{"formula": "VFe2Rh", "sg": "I4/mmm, No. 139", "xc": "PBEsol", "remark": "doubtful", "ΔH_f [eV atom⁻¹]": -0.12}
{"formula": "GeS2", "sg": "Fdd2, No. 43", "case": "[001], [010] shear strain component = +3%", "xc": "HSE06", "theoretical minimum direct energy gap [eV]": 3.712}
{"formula": "CaPdNiP2", "sg": "I-4m2, No. 119", "case": "uniaxial ε_[001] = +3.6%, ε_⊥ = 0", "xc": "HSE06", "theoretical band-gap energy [eV]": 0.00}
{"formula": "B1 InSe", "case": "(001) in-plane biaxial strain of +1.5%", "measured": "unstrained InSe (gamma (layered), R3m): highest zone-centre phonon 227 cm⁻¹ (Raman)", "xc": "r2SCAN", "remark": "doubtful: the k-mesh, or the interpolation on it, may be too coarse; without LO-TO splitting", "highest optical phonon frequency at Γ [cm-1]": 118}
{"formula": "PtAg5", "sg": "P-6m2, No. 187", "xc": "EAM (force field)", "lowest optical-branch frequency at the BZ center (negative for an imaginary mode) [cm-1]": 30.51}
{"formula": "CdGa4P4Se", "sg": "R3m", "case": "-0.5% uniaxial strain along [0001]", "xc": "r2SCAN", "lowest optical-branch frequency at the BZ center (negative for an imaginary mode) [cm-1]": 36.90, "average high-frequency dielectric constant": 9.004, "long-wavelength refractive index n_∞ averaged over polarisation directions": 3.001}
{"formula": "Mg5CdTe6", "sg": "P31m, No. 157", "xc": "r2SCAN", "cell volume per atom [Å³ per atom]": 34.0}
{"formula": "BaSbAsO6", "sg": "P312, No. 149", "case": "at 8 gigapascals", "xc": "HSE06", "lowest optical-branch frequency at the BZ center (negative for an imaginary mode) [cm-1]": 112.6}
{"formula": "Cu2GaBS4", "sg": "I-4, No. 82", "xc": "PBEsol", "elastic stiffness coefficient c13 [GPa]": 84.43, "elastic stiffness coefficient c33 [GPa]": 149.7, "elastic stiffness coefficient c44 [GPa]": 63.78, "ν_VRH": 0.298, "polycrystalline longitudinal elastic wave velocity v_l [km s⁻¹]": 6.237, "polycrystalline transverse sound velocity [km s⁻¹]": 3.346}
{"formula": "BaIrF6", "sg": "R-3m, No. 166", "xc": "SevenNet-l3i5 (machine-learned potential)", "remark": "without LO-TO splitting", "highest optical phonon frequency at Γ [cm-1]": 576}
{"formula": "PbCd2ZnSe4", "sg": "Pm, No. 6", "case": "(001) in-plane biaxial strain of +1.2%", "xc": "DD-RSH-CAM", "theoretical band-gap energy [eV]": 1.42}
{"formula": "RbAlBr6", "sg": "P1, No. 1", "xc": "HSE06", "remark": "doubtful", "electron band mass [mₑ]": 2.25}
{"formula": "MgPb4S5", "sg": "Immm, No. 71", "xc": "r2SCAN", "theoretical band-gap energy [eV]": 0.74}
{"formula": "YScInN3", "sg": "Imm2", "xc": "WC", "theoretical band-gap energy [eV]": 1.13}
{"formula": "RhSi", "sg": "P213, No. 198", "case": "lattice parameters set to CoSi values", "xc": "r2SCAN", "average nearest-neighbor distance [Å]": 2.344, "mean distance between the rhodium site and the 13 closest atoms [Å]": 2.514}
{"formula": "Sn5SSe3Te", "sg": "R3m, No. 160", "case": "uniaxial ε_[0001] = +1.5%, ε_⊥ = 0", "xc": "r2SCAN", "remark": "doubtful: a control may not isolate what it is meant to, or may not be quite as described; without LO-TO splitting", "highest optical phonon frequency at Γ [cm-1]": 206}